Simulation summary

1. Sr2MgAs2 in Cmc21: PET-OMat-S (machine-learned potential) heat of formation -1.06 eV atom⁻¹
2. Mg3HgTe4 in P-43m: LDA double refraction (ne − no) 0.000
3. Ir5ZnAl4 in P4/mmm: r2SCAN heat of formation -0.92 eV atom⁻¹
4. Ti4CuZn in P4/mmm: PBEsol+DMFT maximum dynamically screened moment of a d shell in the paramagnetic state 0.128 μ_B, maximum equal-time d-shell moment 1.695 μ_B, quasiparticle mass enhancement factor m*/mb 1.179
5. BaCaAsBr in R-3m: PET-OMat-S (machine-learned potential) G_VRH 8.58 GPa, polycrystalline Young's modulus (Hill) 21.60 GPa, C11 44.73 GPa, C12 23.21 GPa, C13 12.89 GPa, C33 8.91 GPa
6. RaInO6I in P312: r2SCAN+D3(BJ)-ATM mean atomic volume 16.7 Å^3/atom
7. Hf2Zr2C in P4/mmm: PBEsol mean atomic volume 18.7 Å^3/atom
8. CaAlSnGe2 in Cm: r2SCAN mean atomic volume 24.1 Å^3/atom
9. Si2N2O in Cc: r2SCAN ω_max(Γ) of the simulation cell 1011 cm^-1
10. W3MoSe8 in P-6m2: GFN1-xTB (tight binding) (remark: doubtful: it relaxed to a cell whose proportions differ from the given one's by over 8%; without LO-TO splitting) maximum zone-center phonon frequency (no LO-TO splitting) 309 cm^-1
11. CdZnO2 in I-42d: PBEsol lowest Γ-point phonon frequency excluding acoustic modes (imaginary reported as negative) 85.88 cm^-1, lattice thermal conductivity at 300 K, averaged over x, y and z 11.82 W/(m K), lattice thermal conductivity perpendicular to the c axis at 300 K 12.08 W/(m K), phonon thermal conductivity along the c-axis at 300 K 11.31 W/(m K), average κL at 300 K (isotopically pure) 12.29 W/(m K)
12. BaSiCl6 in Fm-3m: PBEsol bulk modulus B0 24 GPa
13. Hf2TiV6Mn3 in Immm: r2SCAN average nearest-neighbor distance around Hf (CN = 14) 2.830 Å
14. HfZr2SiC4 in P3m1, ε_biax = +0.75% in the (11-20) plane: PBEsol mean atomic volume 14.7 Å^3/atom
15. Sc3Pd2Mg in P4/mmm: PBEsol+DMFT maximum dynamically screened moment of a d shell in the paramagnetic state 0.015 μ_B, maximum equal-time d-shell moment 0.747 μ_B, quasiparticle mass enhancement factor m*/mb 1.004
16. Föppl-structure LiO, ε_biax = -0.8% in the (0001) plane: DD-RSH-CAM theoretical band-gap energy 6.97 eV; vs experimental value: unstrained LiO (P63/mmc): optical gap 3.0 eV (powder, 295 K, UV/Vis diffuse reflectance)
17. BaCu2Te2 in P-3m1: LDA CBM effective mass 0.33 m0
18. In4P2AsSb in P-4m2: PBEsol mean atomic volume 28.2 Å^3/atom
19. In3GaAl2As6 in P3m1: optB88-vdW theoretical band-gap energy 0.00 eV
20. MgGeP2O8 in C2/m, +2% [001] uniaxial strain, lateral dimensions fixed: r2SCAN+D3(BJ) static dielectric constant ε0 8.7
21. WVS2Se2 in P3m1: HSE06+D3(BJ) total magnetic moment per atom 0.17 μB per atom
22. Na2AsPS4 in P1: PBEsol theoretical band-gap energy 1.41 eV
23. V2STe3 in P-3m1: optPBE-vdW heat of formation -0.45 eV atom⁻¹
24. KLiCdO2 in P3m1: PBEsol Debye temperature ΘD from the average sound velocity 372.5 K